First-principles data

formula  symmetry  system  lab value  method  remark  result
Ag2B2S2TeSe  C2  -  -  GGA-PBEsol  -  ΔE_f -0.11 eV atom⁻¹
W2MoPt  R-3m  -  -  MACE-MPA-0 (machine-learned potential)  -  atomic volume 16.0 Å³ per atom
CaNi2Sb2  I4/mmm  -  -  r²SCAN  -  cell length a 4.343 Å; lattice constant c 10.71 Å; ρ 6.593 g/cm^3; average nearest-neighbour interatomic distance 2.671 Å; shortest interatomic distance involving Ni 2.489 Å
LaFeIrSn2  I-4m2  -  -  r²SCAN  not the ground state  net magnetic moment μ 0.53 μB per atom
A15 Ti3Ir  Pm-3n  +2% uniaxial strain along [001]  -  DFT-LDA  -  density of states within about 0.2 eV of the Fermi energy 1.333 states/eV per atom; energy relative to the unstrained structure 0.989 meV atom⁻¹; uniaxial normal stress (compression negative) 1.450 GPa
CoRuAg14  Cmmm  -  -  PET-OMat-S (machine-learned potential)  -  minimum optical phonon frequency ω_min at the Γ point (imaginary modes negative) 60.79 1/cm
Ti2MnIn  P4/mmm  at 2 GPa  -  r²SCAN  -  cell length a 3.072 Å; lattice constant c 6.666 Å; ρ 7.008 g/cm^3; average nearest-neighbour interatomic distance 2.659 Å; smallest first-neighbour distance of titanium 2.571 Å; maximum first-shell Ti–neighbour separation r_max 3.072 Å
CH6F6N3As  R-3m  at 1.5 GPa  -  HSE06+D3(BJ)  without LO-TO splitting  highest phonon wavenumber at q = 0 (without LO–TO splitting) 3740 1/cm
Ag8Ni  I4/mmm  -1.5% biaxial strain in the (001) plane  -  MACE-MPA-0 (machine-learned potential)  -  energy relative to the unstrained structure 1.894 meV atom⁻¹; average in-plane normal stress (+ tensile, − compressive) -1.236 GPa
Ti3VRh4  I4/mmm  -  -  GGA-PBEsol  without LO-TO splitting  highest phonon wavenumber at q = 0 (without LO–TO splitting) 292 1/cm
BaAgCl6  R-3m  -  -  r2SCAN-L  -  calculated band-gap energy 0.00 eV
Ta2W3Mo2  R-3m  -2% biaxial strain in the (0001) plane  -  HSE  -  calculated band-gap energy 0.00 eV
PbGe2Te3  P21/m  -  -  GGA-PBEsol  -  ρ 7.135 g/cm^3; average nearest-neighbour interatomic distance 2.957 Å; cell length a 7.303 Å; lattice constant b 4.200 Å; lattice constant c 11.44 Å; angle β between the conventional lattice vectors a and c 102.7 deg
AlB2-type TaB2  -  -  -  PET-OMat-S (machine-learned potential)  without LO-TO splitting  highest phonon wavenumber at q = 0 (without LO–TO splitting) 776 1/cm
Ta4Pd  Fmmm  -  -  r²SCAN  -  atomic volume 17.4 Å³ per atom
Sr2Au3AlGe4  P-4m2  -  -  LAK  -  density of states within about 0.2 eV of the Fermi energy 0.282 states/eV per atom
MoW2Al6  C222  -  -  EAM (force field)  without LO-TO splitting  highest phonon wavenumber at q = 0 (without LO–TO splitting) 306 1/cm
Fe2Ir3  C2/m  spins parallel  -  TM  -  net magnetic moment μ 1.06 μB per atom
CrRh5  P4/mmm  +1.2% uniaxial strain along [100]  -  GGA-PBEsol  -  atomic volume 13.2 Å³ per atom
Nb2PtNi  P21/m  -  -  r²SCAN  -  ρ 11.97 g/cm^3; average nearest-neighbour interatomic distance 2.676 Å; cell length a 4.962 Å; lattice constant b 4.530 Å; lattice constant c 5.439 Å; angle β between the conventional lattice vectors a and c 93.72 deg
Ga4NPAs2  P3m1  -  -  PET-OMAD-S (machine-learned potential)  -  atomic volume 19.1 Å³ per atom
BaAlBO3F2  P63/m  at 12 GPa  BaAlBO3F2 (P-62c) at ambient pressure: optical gap = 7.52 eV (UV absorption edge)  GGA-PBEsol  -  calculated lowest direct bandgap 7.085 eV
TlInCl6  C2  -  -  HSE06+D3  -  smallest first-neighbour distance of chlorine 2.531 Å; maximum first-shell Cl–neighbour separation r_max 2.600 Å
MoOCl4  I4  -  -  optB88-vdW  -  atomic volume 23.0 Å³ per atom